{"compound": "NaRbAu2", "space_group": "Fm-3m", "method": "PBEsol", "volume [Å³ per atom]": 26.0}
{"compound": "GaAl2B2N5", "space_group": "Cm", "system": "+2% uniaxial strain along [001]", "method": "LDA", "mean electron effective mass [electron masses]": 0.41}
{"compound": "trigonal Ca1 O3 Zr1", "space_group": "P3m1, no. 156", "system": "biaxially strained by -1% in the (0001) plane", "method": "rigid-ion Morse (force field)", "lowest optical phonon at the zone centre (negative if imaginary) [cm⁻¹]": 175.0}
{"compound": "MgO", "space_group": "Fm-3m", "system": "+2.4% biaxial strain in the (001) plane, other dimensions held", "method": "PET-OMAD-S+D3(BJ) (machine-learned potential)", "energy relative to the unstrained cell [meV/atom]": 12.70, "mean in-plane stress, positive in tension [GPa]": 8.649}
{"compound": "hexagonal As1 I2 Sr2 Tl1", "space_group": "P-6m2, no. 187", "system": "biaxially strained by +2.25% in the (0001) plane", "method": "PBE", "remark": "without LO-TO splitting", "highest zone-center phonon frequency [cm⁻¹]": 159}
{"compound": "orthorhombic Cs1 Fe1 S2", "space_group": "Immm, no. 71", "system": "biaxially strained by +1.5% in the (001) plane", "method": "PBE", "largest spin moment on one atom [μB]": 2.843, "energy relative to the unstrained cell [meV/atom]": 1.878, "mean in-plane stress, positive in tension [GPa]": 0.620}
{"compound": "orthorhombic Fe2 Ni1", "space_group": "Cmme, no. 67", "method": "MACE-MPA-0 (machine-learned potential)", "bulk modulus [GPa]": 194, "measured": "Fe2 Ni1 (alloy, Fm-3m): bulk modulus 101.6 GPa (298 K, adiabatic)"}
{"compound": "orthorhombic As1 Ga6 P5", "space_group": "Pmm2, no. 25", "system": "biaxially strained by -0.8% in the (100) plane", "method": "PBE", "energy relative to the unstrained cell [meV/atom]": 1.644, "mean in-plane stress, positive in tension [GPa]": -1.400}
{"compound": "B2 TiPt", "space_group": "Pm-3m, no. 221", "method": "r2SCAN", "volume [Å³ per atom]": 15.8, "measured": "volume 16.26 Å³/atom (diffraction)"}
{"compound": "BaSO4", "space_group": "Cmcm", "method": "PBEsol", "remark": "doubtful", "hole mass (harmonic mean over directions) [m_e]": 5.451}
{"compound": "cubic CsO4Cl", "space_group": "F-43m", "method": "GW (G0W0@PBE)", "calculated smallest direct gap [eV]": 8.540}
{"compound": "trigonal Mg1 S1 Se1 Zn1", "space_group": "P3m1, no. 156", "system": "biaxially strained by +1% in the (0001) plane", "method": "PBE", "volume [Å³ per atom]": 23.7}
{"compound": "tetragonal Mo1 O6 W1", "space_group": "P4mm, no. 99", "method": "MACE-MPA-0 (machine-learned potential)", "volume [Å³ per atom]": 14.6}
{"compound": "cinnabar-type CdTe", "method": "r2SCAN+D4", "remark": "doubtful: it includes the strain energy of another functional's geometry", "formation energy [eV per atom]": -0.45, "measured": "CdTe (zincblende, F-43m): formation enthalpy -22.1 kcal/mol"}
{"compound": "rhombohedral BiFeO3", "system": "biaxially strained by +1% in the (0001) plane", "method": "MACE-MPA-0 (machine-learned potential)", "volume [Å³ per atom]": 13.3, "measured": "unstrained BiFeO3 (R3c): volume 12.36 Å³/atom (296 K, diffraction)"}
{"compound": "AgAlO2", "space_group": "Pna21", "method": "HSE06@PBE", "calculated band gap [eV]": 2.36, "measured": "optical gap 2.95 eV (at an unstated temperature, on a powder)"}
{"compound": "monoclinic C1 Hf5 N5 Zr1", "space_group": "Cm, no. 8", "system": "uniaxial [001] strain of -2.4%, laterally clamped", "method": "r2SCAN", "density of states within about 0.4 eV of the Fermi level [states/eV per atom]": 0.267, "uniaxial stress, positive in tension [GPa]": -12.75}
{"compound": "orthorhombic O3 Pb1 Sn1", "space_group": "Amm2, no. 38", "system": "+2.25% (010) biaxial strain, out-of-plane dimension fixed", "method": "PBE", "mean distance to the nearest neighbour [Å]": 2.136, "shortest distance from Pb to its first shell of neighbours [Å]": 2.388, "longest distance from Pb to its first shell of neighbours [Å]": 2.672}
{"compound": "Al4PAs3", "space_group": "Pmm2", "method": "AM05", "mean electron effective mass [electron masses]": 0.30}
{"compound": "cubic Ni1 Zr1", "space_group": "Pm-3m, no. 221", "method": "SevenNet-0 (machine-learned potential)", "formation energy [eV per atom]": -0.34, "measured": "Ni1 Zr1 (Cmcm): formation enthalpy -101 kJ/mol (298 K, direct synthesis calorimetry)"}
{"compound": "tetragonal Ga8 Zr1", "space_group": "I4/mmm, no. 139", "method": "PET-OMAD-S (machine-learned potential)", "remark": "without LO-TO splitting", "highest zone-center phonon frequency [cm⁻¹]": 161}
{"compound": "rhombohedral Li1 Mo1 Na1 O6 Ti1", "space_group": "R3, no. 146", "method": "PBEsol", "remark": "without LO-TO splitting", "highest zone-center phonon frequency [cm⁻¹]": 892}
{"compound": "orthorhombic Ni4 Si1 Tb1", "space_group": "Cmmm, no. 65", "system": "biaxially strained by +0.5% in the (001) plane", "method": "PBE", "calculated band gap [eV]": 0.00}
{"compound": "orthorhombic Cu1 Eu1 In4", "space_group": "Cmcm, no. 63", "method": "PBE+U", "lattice constant a [Å]": 4.571, "lattice constant b [Å]": 17.26, "lattice constant c [Å]": 7.510, "measured": "a = 4.493, b = 16.935, c = 7.373 Å (diffraction, on the paper's own axes)"}